alpha-manganese(II) sulfate was studied in r²SCAN, where its average volume per atom equals 12.0 Å3/atom. In the lab, MnSO4 (Cmcm) shows a volume of 12.09 Å³/atom (diffraction).
Within GAM, Sr₂RhAuN (#123) is found to have an average volume per atom of 23.6 Å3/atom.
Within AM05, ordered K₂Na₀.₅Li₀.₅BP₂ (#8) is found to have an average volume per atom of 25.9 Å3/atom.
Within PET-MAD-S 1.6 (machine-learned potential), Pd6AuIn5 (Immm) is found to have an average volume per atom of 17.2 Å3/atom.